Calculated properties

| Formula | Symmetry | Case | Functional | Remark | Result | experiment |
|---|---|---|---|---|---|---|
| Y6Ge2BiTe3 | C2/m | neutral Bi antisite on the Ge site, 36-atom cell | HSE06 | - | DOS within ~0.4 eV of E_F 0.233 states/eV per atom | - |
| ScTiNi4Ga2 | P-6m2 | neutral Ni vacancy (next to 3 Ga, 4 Ni, 3 Sc and 1 Ti), 32-atom cell | WC | - | DOS within ~0.4 eV of E_F 0.713 states/eV per atom | - |
| Ca8BiSb5 | I-4 | neutral interstitial Ca, 28-atom cell | r2SCAN+SOC | - | DOS within ~0.4 eV of E_F 0.371 states/eV per atom | - |
| Au3Ag2 | I4/mmm | neutral interstitial Ag, 25-atom cell | HSE12 | - | DOS within ~0.4 eV of E_F 0.200 states/eV per atom | - |
| ordered V3Sn0.5Ge0.5 | Pm-3 | - | r2SCAN+rVV10 | - | DOS within ~0.4 eV of E_F 1.240 states/eV per atom | - |
| NbSn5 | Pmma | Ta-on-Nb substitution, 1 in 4 | vdW-DF3-opt2 | - | DOS within ~0.4 eV of E_F 0.487 states/eV per atom | - |
| phi-AgIn2 | - | Sr-on-In substitution, 1 in 16 | PBEsol | - | DOS within ~0.4 eV of E_F 0.374 states/eV per atom | - |
| 4H-niobium diselenide | - | As-on-Se substitution (site 4 of 4), 1 in 24 | rev-vdW-DF2 | - | DOS within ~0.4 eV of E_F 0.752 states/eV per atom | - |
| RuPt12Pd3 | P4/mmm | - | OFR2 | - | DOS within ~0.4 eV of E_F 1.502 states/eV per atom | - |
| Fe2P (diiron phosphide) | Pnma | - | r2SCAN | doubtful: it relaxed to a cell whose proportions differ from the given one's by over 8% | DOS within ~0.4 eV of E_F 0.441 states/eV per atom; spin polarization ratio near the Fermi energy -44.96 %; largest local magnetic moment (spin contribution) 2.748 Bohr magnetons | Fe2P (P-62m): ordered moment 0.92 μB (single crystal, for Fe, 77 K, polarized neutron diffraction at liquid-nitrogen temperature) |
| FeCo4Ni3B4 | Amm2 | Ru-on-Co substitution (next to 4 B, 2 Co and 9 Ni), 1 in 12 | r2SCAN | - | DOS within ~0.4 eV of E_F 0.647 states/eV per atom; spin polarization ratio near the Fermi energy -48.10 %; total spin magnetic moment of the cell 24.72 Bohr magnetons; largest local magnetic moment (spin contribution) 2.719 Bohr magnetons | - |
| Sr2IrAuIn4 | Amm2 | - | optPBE-vdW | - | DOS within ~0.4 eV of E_F 0.483 states/eV per atom | - |